{"formula": "CsCl-type CuPd", "xc": "revPBE", "average volume per atom [Å³/atom]": 14.0, "experiment": "volume = 13.34 Å³/atom (diffraction)"}
{"formula": "Hf1 S4 Ti1", "sg": "P2/m", "xc": "PBE+D3(BJ)", "average volume per atom [Å³/atom]": 19.8}
{"formula": "Ge1 O8 Si3", "sg": "R3m", "xc": "MACE-MPA-0 (machine-learned potential)", "average volume per atom [Å³/atom]": 18.2}
{"formula": "Mg4 O8 Si1 Sn1", "sg": "F-43m", "xc": "LAK", "average volume per atom [Å³/atom]": 10.4}
{"formula": "Ag2 Al1 As1 Co2", "sg": "P3m1", "xc": "PET-OMat-S (machine-learned potential)", "average volume per atom [Å³/atom]": 15.3}
{"formula": "hexagonal close-packed Pd", "xc": "DFT (PBEsol)", "average volume per atom [Å³/atom]": 14.6, "experiment": "Pd (Fm-3m): volume = 14.75 Å³/atom (diffraction)"}
{"formula": "B1 Ga1 In3 N5", "sg": "R3m", "xc": "PET-OMat-S (machine-learned potential)", "average volume per atom [Å³/atom]": 13.2}
{"formula": "Nb1 W6", "sg": "Fmmm", "case": "-1% uniaxial strain parallel to [100]", "xc": "DFT (PBEsol)", "average volume per atom [Å³/atom]": 15.8}